compound; symmetry; system; theory; volume [Å³ per atom]; measured
defect chalcopyrite CdGa2Se4; -; -; vdW-DF2; 29.1; volume 25.28 Å³/atom (diffraction)
As1 Ga2 In1 N2; P3m1, #156; -; PBEsol; 16.2; -
Ag1 Cu3; I4/mmm, #139; -; HISS; 13.5; -
S1 Te1 W1; R3m, #160; -; r²SCAN+D3(BJ); 21.4; -
V1 W1; Cmmm, #65; -; HSE06; 14.5; -
wurtzite InAs; P63mc, #186; -; PBEsol; 28.1; InAs (F-43m): volume 27.79 Å³/atom (diffraction)
cubic BaZrO3; -; +2% uniaxial strain along [001]; r2SCAN; 15.0; unstrained BaZrO3 (Pm-3m): volume 14.73 Å³/atom (diffraction)
F6 Na1 Ta1; Fm-3m, #225; -; PBEsol; 18.5; -